ScSeCl in Pmmn, no. 59
functional: hybrid DFT (HSE06)
computed E_g (direct): 2.33 eV

Sr3Li4Sb4 in Immm, no. 71
functional: r²SCAN+rVV10
mean atomic volume: 25.8 Å3/atom
experimental value: volume = 26.35 Å³/atom (diffraction)